Computed values

- TaV4Mo5 (space group No. 123): r²SCAN+SOC N(E) within ~0.2 eV of E_F 0.753 states/eV per atom
- Ta2N (space group P-31m), (11-20) surface, 10.5 Å film: DFT-PBEsol N(E) within ~0.2 eV of E_F 0.565 states/eV per atom
- Ta2VMo3 (101) surface (space group No. 123), 6.0 Å film: hybrid DFT (HSE06) N(E) within ~0.2 eV of E_F 0.716 states/eV per atom
- ZrNiBi (space group No. 63), 2D slab, 1 layer: BEEF-vdW N(E) within ~0.2 eV of E_F 0.600 states/eV per atom
- L10 FeNi: vdW-DF N(E) within ~0.2 eV of E_F 0.602 states/eV per atom, average v_F 4.713 10⁵ m/s, near-E_F spin polarization -39.02 %, maximum local spin moment 2.544 μ_B; vs experiment: FeNi (alloy, Fm-3m): ordered moment = 2.6 μB (for Fe, neutron diffuse scattering)
- CaTiIr2Ge (100) surface (space group No. 119), 6.0 Å film: r²SCAN+D3(BJ)+SOC N(E) within ~0.2 eV of E_F 0.526 states/eV per atom
- La2Sb (101) surface (space group No. 129), 12.3 Å film: DFT (r2SCAN) (remark: doubtful) N(E) within ~0.2 eV of E_F 1.153 states/eV per atom
- NbWMo (001) surface (space group No. 12), 9.0 Å film: r²SCAN+SOC N(E) within ~0.2 eV of E_F 0.740 states/eV per atom
- TiTaW2 (space group F-43m): HSE12s+SOC N(E) within ~0.2 eV of E_F 0.989 states/eV per atom, average v_F 5.401 10⁵ m/s
- BaAgCuSb2 (100) surface (space group No. 129), 9.4 Å film: optB88-vdW N(E) within ~0.2 eV of E_F 0.431 states/eV per atom
- Ba2Sr2Zn (space group No. 139): SOGGA N(E) within ~0.2 eV of E_F 1.214 states/eV per atom
- Ge3Te4, (001)-oriented slab, about 12 Å thick: TM N(E) within ~0.2 eV of E_F 0.336 states/eV per atom
- ZrNiSi2 (space group Cmcm), (001) surface, 13.4 Å film: hybrid DFT (HSE06) N(E) within ~0.2 eV of E_F 0.220 states/eV per atom
- Ti2PtNi2, (100)-oriented slab, about 10 Å thick (on the ordered crystal's own axes), with Fe for the outermost Ni: DFT-PBEsol N(E) within ~0.2 eV of E_F 0.968 states/eV per atom, near-E_F spin polarization -25.87 %, maximum local spin moment 2.463 μ_B
- Hf2Nb2C3 (001) surface (space group No. 12), 5.3 Å film: DFT-PBEsol N(E) within ~0.2 eV of E_F 0.758 states/eV per atom
- Ba4Sr3Ca2 (010) surface (space group No. 12), 13.3 Å film: DFT-PBEsol N(E) within ~0.2 eV of E_F 1.386 states/eV per atom
- Ta3Mo3C4 (110) surface (space group No. 99), 6.6 Å film: r²SCAN+SOC N(E) within ~0.2 eV of E_F 0.492 states/eV per atom
- In2AlSb3 (100) surface (space group No. 59), 12.5 Å film: DFT (LDA) N(E) within ~0.2 eV of E_F 0.438 states/eV per atom
- ScGe2 (space group Cmcm), (100) surface, 5.8 Å film: optB86b-vdW N(E) within ~0.2 eV of E_F 0.797 states/eV per atom
- V5Au (space group No. 65): mBEEF N(E) within ~0.2 eV of E_F 0.911 states/eV per atom
- CuAl2-type AgIn2 (100) surface, 13.6 Å film: vdW-DF-cx N(E) within ~0.2 eV of E_F 0.445 states/eV per atom
- Hf4InC2Sb, (11-20)-oriented slab, about 8 Å thick (on the ordered crystal's own axes), with Bi for the outermost Sb: hybrid DFT (HSE06) N(E) within ~0.2 eV of E_F 0.404 states/eV per atom
- W6Ag (space group R-3): TM N(E) within ~0.2 eV of E_F 0.557 states/eV per atom
- CaAu2Si2 (100) surface (space group No. 139), 12.9 Å film: HSE12+SOC N(E) within ~0.2 eV of E_F 0.310 states/eV per atom